Computed values

[HSE] Sr₂(CN₂)F₂ (space group #164): computed E_g^dir = 5.00 eV
[HSE] Sm₄O₄Se₃ (space group #38) (remark: 4f levels left out): computed E_g^dir = 2.16 eV [measured: band gap = 1.9 eV (diffuse reflectance)]
[r²SCAN] Cu₃Nb₂O₈ (space group #2): computed E_g^dir = 1.15 eV, computed E_g (with SOC) = 1.07 eV [measured: Cu3Nb2O8 (P-1): band gap = 2.5 eV (film, 145 nm, 295 K, UV-vis absorption edge)]
[HSE] Rb₃Au₂Br (space group #139): computed E_g^dir = 3.24 eV
[HSE] Cs₂PtH₆ (space group #225): computed E_g^dir = 4.89 eV
[HSE] Ca₂Ta₂O₇ (space group #4): computed E_g^dir = 4.94 eV
[HSE] SrV2O5 (space group Pmmn): computed E_g^dir = 3.37 eV, calculated density = 4.15 g/cm^3, E_compound − E_competing phases = -14 meV/atom
[HSE] Al2O3 (space group Cc): computed E_g^dir = 5.77 eV [measured: Al2O3 (R-3c): band gap = 8.8 eV]
[HSE] TiVO₃ (space group #148): computed E_g^dir = 2.07 eV, calculated density = 4.69 g/cm^3, E_compound − E_competing phases = -21 meV/atom
[r²SCAN+rVV10] Gd3NSe3 (space group Pnma): computed E_g^dir = 1.44 eV
[HSE] BaAg₂Te₂ (space group #62): computed E_g^dir = 1.47 eV, computed E_g (with SOC) = 1.31 eV
[HSE] BaNdInO4 (space group P21/c) (remark: 4f levels left out): computed E_g^dir = 4.35 eV
[HSE] Y₂Hf₂O₇ pyrochlore: computed E_g^dir = 4.81 eV
[HSE] NaAl(SO₄)₂ (space group #12): computed E_g^dir = 8.19 eV
[HSE] BaAlF₅ (space group #19): computed E_g^dir = 10.01 eV
[HSE] MgAl2S4 (space group Pnma): computed E_g^dir = 4.07 eV [measured: band gap = 4.33 eV (single crystal, 13 K, optical absorption)]